* Zn3SnMg2S3Se3 in P31m, (10-10) slab, 12.1-Å-thick slab: HSE06@PBE VBM depth below vacuum 5.41 eV
* rutile MnF2 in P42/mnm: HSE03 (remark: not the ground state; doubtful: the run may have ended in a false, metastable or unconverged electronic or spin state) theoretical bandgap 3.35 eV [experimental value: band gap 9.0 eV (rutile)]
* SnTiS2Se2 in C2/m: DFT (PBEsol) (remark: doubtful: it includes the strain energy of another functional's geometry) formation enthalpy -0.75 eV/atom
* PtPdGeSi in Pmn21: DFT (PBE) (remark: doubtful: it includes the strain energy of another functional's geometry) formation enthalpy -0.52 eV/atom
* CsCl-type RbBr in Pm-3m, (110) slab, 8.6-Å-thick slab: PBE+D3 (remark: doubtful: it includes the strain energy of another functional's geometry) surface energy 0.30 J/m²
* FeCl2 in R-3m, 2D slab, 1 monolayer: rev-vdW-DF2 mean nearest-neighbor separation 2.450 angstrom, thickness d from the bottommost to the topmost atom 2.825 angstrom, unit-cell edge length a 3.467 angstrom
* MoTiS4 in P-6m2, P atom occupying a S lattice site (next to 3 Ti), on 1 of 16 sublattice sites: DFT (PBEsol) mean density of states in a window of roughly ±0.4 eV centred on E_F 0.264 states/eV per atom
* BaAl2Si2 in Pnma: PET-OMAD-S (machine-learned potential) volume 22.8 Å^3/atom [experimental value: volume 23.16 Å³/atom (298 K, diffraction)]